orthorhombic YAlGeO5 (space group Pbam, orthorhombic) was studied in DD-RSH-CAM with spin-orbit coupling, where its theoretical energy band gap equals 7.67 eV.
Within HSE06, chrysoberyl (BeAl2O4) is found to have a theoretical energy band gap of 8.33 eV. In experiments on it, the band gap is 9.0 eV (approximate value).
triclinic Sr2Ru3O10 (space group P-1, triclinic) was studied in HSE06, where its theoretical energy band gap equals 1.50 eV.
Within HSE06, monoclinic BiAuO2 (space group C2/c, monoclinic) is found to have a theoretical energy band gap of 1.38 eV.
Within HSE06, triclinic Ca7MgNb8F48 (space group P-1, triclinic) is found to have a theoretical energy band gap of 2.28 eV.
monoclinic Ag2HgSiSe3S (space group Cm, monoclinic) was studied in HSE06, where its theoretical energy band gap equals 1.10 eV.
Within HSE06, monoclinic Rb2SiS3 (space group C2/m, monoclinic) is found to have a theoretical energy band gap of 3.91 eV.
Within DD-r2SCANH with spin-orbit coupling, orthorhombic Cd2ZnSe3 (space group Cmc21, orthorhombic) is found to have a theoretical energy band gap of 1.98 eV. In experiments on Cd2ZnSe3 (alloy, P63mc), the band gap is 1.99 eV (295 K, photoluminescence).
Within r2SCAN, rhombohedral Mg4Ni5Sb4 (space group R3m, rhombohedral) is found to have a theoretical energy band gap of 0.00 eV.
orthorhombic Na2AuSb (space group Cmcm, orthorhombic) was studied in r2SCANh, where its theoretical energy band gap equals 0.88 eV.
Within HSE06, SrIn2S4 (space group Pnma) is found to have a theoretical energy band gap of 2.39 eV.
Within r2SCAN, orthorhombic Y5Ni6 (space group Cmmm, orthorhombic) is found to have a theoretical energy band gap of 0.00 eV.
Zn7Be8OsS16 (space group P1) was studied in r2SCAN, where its theoretical energy band gap equals 0.79 eV.
orthorhombic RbAsH2 (space group Pmmn, orthorhombic) was studied in HSE06, where its theoretical energy band gap equals 2.49 eV.
Within HSE06, calcite LuBO3 (space group R-3c, rhombohedral) is found to have a theoretical energy band gap of 7.00 eV.
tetragonal Ba4Ga4SnSe12 (space group P-421c, tetragonal) was studied in HSE06, where its theoretical energy band gap equals 2.43 eV. When Ba4Ga4SnSe12 (P-421c) is measured, the band gap is 2.16 eV (tetragonal).
Within DD-r2SCANH with spin-orbit coupling, monoclinic Mg2ZnS3 (space group Cc, monoclinic) is found to have a theoretical energy band gap of 5.05 eV.
Cd3In2Se6 (space group R3) was studied in G0W0 with spin-orbit coupling, where its theoretical energy band gap equals 1.84 eV.
Within r2SCAN+rVV10, rhombohedral AlAsO3 (space group R-3, rhombohedral) is found to have a theoretical energy band gap of 4.21 eV.
Within HSE06, tetragonal Ag16Zn8TiSi7Se32 (space group I-4, tetragonal) is found to have a theoretical energy band gap of 2.03 eV.
Within r2SCAN, cubic BaSrHfSnO6 (space group F-43m, cubic) is found to have a theoretical energy band gap of 4.88 eV.
Rb5DyO4 (space group Pmmn) was studied in r2SCAN (remark: 4f levels left out), where its theoretical energy band gap equals 2.15 eV.
Within r2SCAN, monoclinic K2GeTe4 (space group P21/c, monoclinic) is found to have a theoretical energy band gap of 1.36 eV.
Within HSE06, monoclinic Th(NO3)2(OH)2·2H2O (space group C2/c, monoclinic) is found to have a theoretical energy band gap of 5.72 eV.